Computed values

According to Boltzmann equation in PET-MAD, on a structure that the potential relaxed and DFT didn't, LiTi(HAsO4)(AsO4) [Pc] (temperature: 300) has an off-diagonal fraction κOD/κL at 300 K (phonon Boltzmann transport, MLFF) of 37.00 %, a relative contribution of four-phonon processes to the scattering of heat-carrying modes at 300 K, from the Boltzmann transport equation with a machine-learned potential of 13.0 %, a cutoff MFP giving half of the total lattice thermal conductivity at 300 K by the BTE with a machine-learned force field of 8.6 nm, a MLIP lattice thermal conductivity in the a direction at 300 K from the phonon BTE of 2.18 W/m-K, a BTE-calculated LTC along the b axis at 300 K using a machine-learning force field (MLFF) of 1.83 W/m-K and a lattice thermal conductivity along the c axis at 300 K (BTE, MLIP) of 1.88 W/m-K. According to DD-r2SCANH with spin-orbit coupling, BiCu3S3 [P212121] has a computed VBM–CBM gap of 1.2 eV. In experiments on it, the optical gap is 1.4 eV (direct forbidden Tauc fit, optical absorption). According to r²SCAN, rock-salt barium telluride has a max. principal κL (300 K, BTE, r2SCAN) of 8.32 W/m-K and a ratio of polycrystalline to single-crystal lattice thermal conductivity for 50 nm grains at 300 K in r2SCAN of 54.4 %. According to r2SCAN+rVV10, Th5As4Te [R-3m] has a shear modulus of elasticity of 44 GPa and an elastic modulus of 115 GPa. At the r²SCAN level, Mg2Ni2Sn [Immm] shows a theoretical density of 5.73 g/cm^3, a decomposition energy ΔEd (compound minus competing phases) of 53 meV atom⁻¹, an atomisation energy per atom of 3.37 eV atom⁻¹ and a DOS at EF of 0.42 per eV per atom. According to r2SCAN+rVV10, Ta3O2 [Aem2] has a shear modulus of elasticity of 100 GPa and an elastic modulus of 258 GPa. At the r²SCAN level, Ca3Ga3TaSi2O14 (CTGS) [P321] shows a volume of 12 A^3/atom. When it is measured, the volume is 12.35 Å³/atom (diffraction). According to r²SCAN, Ca3MoO6 [P21/c] has a r2SCAN high-frequency relative permittivity of 4.40.